Simulation summary

- orthorhombic antimony trifluoride (space group Ama2): r2SCAN+D4 lattice constant a 7.206 Å, b-axis lattice constant 7.352 Å, unit cell dimension c 4.814 Å; vs experiment: a = 7.26, b = 7.46, c = 4.95 Å (single crystal, single-crystal diffraction, on the paper's own axes)
- monoclinic tantalum trichloride (space group C2/m): revPBE (remark: it relaxed far from the starting structure) magnetization M 0.00 μB/atom
- orthorhombic Ba2GdInSe5 (space group Cmc2_1): DFT (r2SCAN) average volume per atom 30.6 Å3/atom; vs experiment: volume 29.57 Å³/atom (153 K, diffraction)
- antifluorite sodium oxide: HSE06+D3 ΔE_f -1.38 eV per atom; vs experiment: formation enthalpy -418 kJ/mol (298 K, NIST-JANAF thermochemical tables)
- CsCl-type iron monoaluminide: AM05 bulk elastic modulus 191 GPa; vs experiment: bulk modulus 152 GPa (B2)
- wurtzite zinc oxide (space group P6_3mc): r2SCANh average volume per atom 11.7 Å3/atom; vs experiment: volume 11.90 Å³/atom (293 K, diffraction)
- monoclinic praseodymium calcium oxyborate (space group Cm): revPBE+D3 high-frequency dielectric constant ε_∞ 3.21
- copper aluminate spinel: DFT-PBE magnetization M 0.14 μB/atom